Computed values

RePd5Pb (#123) | PET-OMat-S (machine-learned potential) | bulk modulus K: 127 GPa
In3GaP3Sb (Amm2) | MACE-MPA-0 (machine-learned potential) | bulk modulus K: 62 GPa
Cs2NiCl5 (P4/mmm) | DFT (r2SCAN) | bulk modulus K: 14 GPa
ZnFe2O4 (Imma) | DFT-PBEsol | bulk modulus K: 177 GPa [lab value: ZnFe2O4 (Fd-3m): bulk modulus 174 GPa (powder, synchrotron X-ray diffraction in He or Ne)]